Computed values

* Pt2Ba2BCl2 (I4/mmm, #139): r2SCAN+rVV10 volume 23.7 A^3/atom
* dicesium sulfide (P-3m1, #164): r2SCAN+rVV10 volume 44.0 A^3/atom; vs experiment: Cs2S (Pnma): volume 39.93 Å³/atom (diffraction)
* Cd2K2O3 (P21/c, #14): r2SCAN+rVV10 volume 17.9 A^3/atom; vs experiment: volume 18.24 Å³/atom (diffraction)
* Li2HfC3N6 (R-3c, #167): DFT (r2SCAN) volume 11.5 A^3/atom
* niobium dioxide bromide (P21/m, #11): r2SCAN+rVV10 volume 17.3 A^3/atom
* Ir2KB2 (I4/mmm, #139): r2SCAN+rVV10 volume 17.9 A^3/atom
* Na3Sc2O4F (R-3m): DFT (r2SCAN) volume 11.7 A^3/atom
* Nb2NiSe6 (P-3m1, #164): r2SCAN+rVV10 volume 21.0 A^3/atom
* ordered Mg0.5Zn0.5Pd (Fm-3m, #225): DFT (r2SCAN) volume 14.7 A^3/atom
* SrCs3H5 (P4/mmm, #123): DFT (r2SCAN) volume 28.1 A^3/atom
* ZnBa2N2 (Ibam, #72): r2SCAN+rVV10 volume 18.8 A^3/atom; vs experiment: ZnBa2N2 (I4/mmm): volume 22.51 Å³/atom (diffraction)
* Pd9ZrH (Amm2, #38), no spin: DFT (r2SCAN) volume 14.2 A^3/atom